Computed values

As measured, SiS2 (I-42d) has a volume of 21.34 Å³/atom (diffraction). When SiS2 in P3_121 is calculated with r2SCAN+rVV10, the volume is 21.2 A^3/atom. Experimentally, HoBi (Fm-3m) has a band gap of 0 eV (metallic, no gap). We ran DFT (PBE) on HoBi in Fm-3m (remark: 4f levels left out) and found that its calculated energy gap is 0.00 eV. We ran r2SCAN meta-GGA on AlCaSi in C2/m and found that its formation energy from the elements is -0.41 eV atom⁻¹. When LiGeBO4 in I-4 is calculated with r2SCAN+rVV10, the total magnetic moment per atom is 0.00 μB per atom.